First-principles data

Task: estimate the HSE06+D3(BJ) result for C₁₆H₈O₃ in P2₁2₁2₁.
Answer: electron effective mass 2.12 m_0

Task: estimate the PET-MAD-S 1.6 (machine-learned potential) result for TlNa₂Bi in Pmmn (remark: without LO-TO splitting).
Answer: highest-frequency Γ mode without LO–TO splitting 163 cm-1

Task: estimate the r2SCAN result for BaNiTe2O8 in R-3 (spins parallel).
Answer: magnetization M 0.2 μB/atom

Q: What does MACE-MPA-0 (machine-learned potential) give for Ag in Im-3m (at 5 GPa)?
A: The V/N is 17 Å³/atom.
In the lab, Ag (Fm-3m) at ambient pressure shows a volume of 16.87 Å³/atom (diffraction).

Q: What does PBEsol give for LaIrRhPt₃ in Imma?
A: The density of states within about 0.4 eV of the Fermi energy is 0.753 states/eV per atom, the G_VRH is 93.87 GPa, the Hill Young's modulus EH is 245.4 GPa, the Poisson's ratio (Voigt–Reuss–Hill average) is 0.307, the polycrystalline longitudinal sound velocity is 4.613 km s⁻¹ and the polycrystalline transverse sound velocity is 2.435 km s⁻¹.

Q: What does Stillinger-Weber (force field) give for ordered Cd₀.₇₅Zn₀.₂₅S₀.₂₅Te₀.₇₅ in R3m?
A: The G_VRH is 22.99 GPa, the Hill Young's modulus EH is 59.58 GPa, the elastic stiffness constant C11 is 82.34 GPa, the elastic stiffness constant C12 is 33.61 GPa, the elastic stiffness constant C13 is 30.56 GPa and the elastic stiffness constant C33 is 83.95 GPa.

Q: What does HSE06 give for ordered Hg₀.₄Cd₀.₆Se₀.₈Te₀.₂ in Imm2 (cell parameters taken from Hg₂Zn₃Se₄Te)?
A: The theoretical direct band gap is 0.798 eV.

Task: estimate the r2SCAN result for Tm₂PdPtP₂ in P4̄m2.
Answer: spin polarization around the Fermi energy -83.89 % and largest single-site spin moment (m_max) 1.804 μB